At the rev-vdW-DF2 level, GeBi2Sb2Te7 in P3m1, #156 (+1.5% (0001) biaxial strain) shows an out-of-plane strain normal to (0001) of -1.684 %. At the EAM (force field) level, hcp elemental ruthenium (under 2 GPa) shows an average volume per atom of 13.5 Å³/atom. When Ru (P63/mmc) at ambient pressure is measured, the volume is 13.55 Å³/atom (diffraction). According to rSCAN, SnGeSTe in R3m, #160 (remark: doubtful: it includes the strain energy of another functional's geometry) has an E_form of -0.19 eV/atom. At the MEAM (force field) level, MnFe in Pm-3m shows an average volume per atom of 12.0 Å³/atom. At the CHGNet 0.3.0 (machine-learned potential) level, SiWO5 in Pmma, #51 shows an average volume per atom of 11.4 Å³/atom. At the GGA-PBEsol level, MgGeSi2P4 in I-4, #82 shows a density of 2.870 g/cm^3, an average nearest-neighbour interatomic distance of 2.319 Å, a cell parameter a of 5.888 Å, a unit-cell edge length c of 9.246 Å and an average distance from the P site to its 2 nearest neighbors of 2.254 Å. At the HSE06@PBE level, cuprite-type Ag2O in Pn-3m shows a theoretical direct band gap of 1.216 eV. When Ag2O (Pn-3m) is measured, the band gap is 1.4 eV (direct, approximate). According to r²SCAN, NbZr3N4 in P-6m2, #187 has a near-Fermi-level density of states (DOS, window half-width ≈ 0.2 eV) of 0.373 states/eV per atom.